Computed values

formula, space group, case, experiment, method, remark, result
tetragonal V2W, "I4/mmm, No. 139", cell parameters taken from Nb2W, -, DFT (LDA), -, mean density of states in a window of roughly ±0.2 eV centred on E_F 1.430 states/eV per atom; average v_F 3.189 10⁵ m/s
tetragonal Sn3Se2, "I4/mmm, No. 139", -, -, hybrid DFT (HSE06), -, theoretical bandgap 0.0 eV
cubic CoPd7, "Fm-3m, No. 225", -, -, EAM (force field), -, frequency of the lowest Γ-point optical mode (negative values denote imaginary frequencies) 77.62 cm^-1
rhombohedral PbSnO3, "R-3, No. 148", P = 6 GPa, "PbSnO3 (Fd-3m) at ambient pressure: band gap 2.8 eV (powder, UV-vis diffuse reflectance)", DFT (LDA), -, theoretical lowest direct band-gap energy E_dir 2.702 eV
monoclinic Rb2TeSOF4, "Cm, No. 8", -, -, hybrid DFT (HSE06), -, theoretical bandgap 3.5 eV
Mg4SeTe3, Pm, -, -, hybrid DFT (HSE06), -, theoretical lowest direct band-gap energy E_dir 2.913 eV
monoclinic Al4N3P, "Pm, No. 6", -, -, DFT (PBEsol), without LO-TO splitting, highest Γ-point phonon frequency 710 cm^-1
CuAl3As2Se2, P-4m2, on the lattice of CuAl3As2Te2, -, HISS, -, theoretical bandgap 2.0 eV
cubic CsVF3, -, -, -, r2SCAN+D3(BJ), -, V/N 15 Å³/atom
trigonal BaMg2N2, "P-3m1, No. 164", -, -, TPSS, -, theoretical bandgap 1.0 eV
hexagonal Au5Ag, "P-62m, No. 189", -, -, DFT (r2SCAN), -, ρ × λ parallel to the c axis 9.877 10⁻¹⁶ Ω m²
tetragonal Rh3Al5, "P4mm, No. 99", -, -, PET-OMat-S (machine-learned potential), -, formation energy per atom -0.5 eV atom⁻¹
MoWSe2Te2, P3m1, -, -, rVV10, without LO-TO splitting, highest Γ-point phonon frequency 302 cm^-1
tetragonal Mg2SiO4, "I-42d, No. 122", -, Mg2SiO4 (Pnma): volume 10.37 Å³/atom (diffraction), DFT (r2SCAN), -, V/N 11 Å³/atom
orthorhombic ScNiAl2, "Cmcm, No. 63", -, -, HISS, -, theoretical bandgap 0.0 eV
naquite (FeSi), -, "biaxial ε_∥ = +3%, (001) plane", -, PET-MAD-S 1.6 (machine-learned potential), -, V/N 11 Å³/atom
orthorhombic CuInSiO4, "Imma, No. 74", -, -, mBEEF, -, V/N 11 Å³/atom
tetragonal CsAcF4, "P4/mmm, No. 123", -, -, PBEsol+SOC, -, formation energy per atom -3.7 eV atom⁻¹
BaCa4Te5, C2/m, "-4.5% biaxial strain in the (001) plane, other dimensions held", -, DFT (LDA), -, theoretical bandgap 0.9 eV
orthorhombic La2NiZn, "Amm2, No. 38", P = 1.5 GPa, -, hybrid DFT (HSE06), -, V/N 25 Å³/atom
trigonal TiSi4C5, "P3m1, No. 156", -, -, GFN1-xTB (tight binding), -, elastic stiffness c13 95.73 GPa; elastic stiffness c33 355.1 GPa; elastic stiffness c44 68.94 GPa; Poisson's ratio (Hill) 0.282
monoclinic Au3Sn6BiSb2, "C2/m, No. 12", -1.5% strain applied along the [001] axis, -, hybrid DFT (HSE06), -, V/N 26 Å³/atom
monoclinic Hf6Al3CN2, "C2/m, No. 12", -, -, PET-OMAD-S (machine-learned potential), without LO-TO splitting, highest Γ-point phonon frequency 626 cm^-1
tetragonal LaPtGa3, "I4mm, No. 107", -, -, DFT (r2SCAN), -, frequency of the lowest Γ-point optical mode (negative values denote imaginary frequencies) 66.46 cm^-1
tetragonal TiPtCu, "P4/nmm, No. 129", -, -, DFT (r2SCAN), -, V/N 15 Å³/atom
orthorhombic ordered Zr0.75Ti1.25N, "Imm2, No. 44", -, -, PET-OMat-S (machine-learned potential), -, bulk elastic modulus 183 GPa
orthorhombic IrPdO4, "Cmmm, No. 65", "biaxial ε_∥ = +0.75%, (001) plane", -, DFT (PBEsol), -, frequency of the lowest Γ-point optical mode (negative values denote imaginary frequencies) -126.8 cm^-1
rhombohedral Cs2PbSe2O8, "R-3m, No. 166", -, -, DFT (PBEsol), -, frequency of the lowest Γ-point optical mode (negative values denote imaginary frequencies) -35.47 cm^-1; average high-frequency dielectric constant 3.385; mean long-wavelength refractive index 1.840; signed birefringence (n_ε − n_ω) -0.084
trigonal CsGeSbBr6, "P312, No. 149", -, -, DFT (PBEsol), -, elastic stiffness c33 11.80 GPa; elastic stiffness c44 4.88 GPa; Poisson's ratio (Hill) 0.360; longitudinal sound velocity v_l (polycrystalline) 2.120 km s⁻¹; transverse wave speed c_T in a polycrystalline solid 0.992 km s⁻¹; Debye temperature from elastic constants 97.25 K
monoclinic ordered PbSe0.8Te0.2, "C2/m, No. 12", "ε = +1.5% along [001], all other strain components zero", -, DFT (LDA), -, strain energy per atom 1.567 meV/atom; axial stress under uniaxial loading (tensile positive) 1.191 GPa
tetragonal MoFe3Si2, "P4/mmm, No. 123", +1.6% strain applied along the [001] axis, -, hybrid DFT (HSE06), without LO-TO splitting, highest Γ-point phonon frequency 465 cm^-1
ZrTe2S6, C2/m, -3% biaxial strain in the (001) plane, -, r2SCAN+D3(BJ), -, frequency of the lowest Γ-point optical mode (negative values denote imaginary frequencies) -25.74 cm^-1